First-principles data

| Crystal | Symmetry | System | experimental value | Method | Remark | Electrical resistivity at 300 K [μΩ cm] |
|---|---|---|---|---|---|---|
| Sc3ZrSn2 | No. 115 | - | - | r2SCAN | - | 87.4 |
| ZrIr2Zn | No. 225 | constrained to the ZrCu2Zn lattice | - | PBEsol | - | 11.0 |
| Ti2S | P63/mmc | on the lattice of Zr2S | unstrained Ti2S (Pnnm): resistivity 300 μΩ cm (293 K) | r2SCAN | doubtful | 139.0 |
| Sc3HfZn4 | No. 123 | - | - | r2SCAN | - | 34.9 |
| NbO (niobium monoxide) | No. 221 | - | resistivity 21 μΩ cm (295 K) | r2SCAN | - | 18.4 |
| Sc2SbTe | No. 166 | - | - | r2SCAN | - | 24.8 |
| Zr4Cu | No. 139 | constrained to the Zr4Ag lattice | - | PBEsol | - | 70.3 |
| Y2PtTe | No. 166 | - | - | PBEsol | - | 55.0 |
| CdZr3N | No. 47 | constrained to the MgZr3N lattice | - | r2SCAN | - | 42.2 |
| ZnCd2 | Fm-3m | on the lattice of ZnSn2 | - | r2SCAN | doubtful: two programs disagree under PBEsol | 14.4 |
| YAu2Sn | No. 139 | - | - | r2SCAN | - | 21.0 |
| Ti5WCu2 | No. 139 | - | - | PBEsol | - | 63.5 |
| ZrReSi | P-62m | - | - | PBEsol | - | 44.2 |
| Sc2As | No. 189 | - | - | PBEsol | doubtful | 136.1 |
| Cu5AgSi | No. 123 | constrained to the Pd5AgSi lattice | - | r2SCAN | - | 16.4 |
| CaNi2Al | No. 166 | constrained to the CaNi2Ga lattice | - | r2SCAN | - | 11.8 |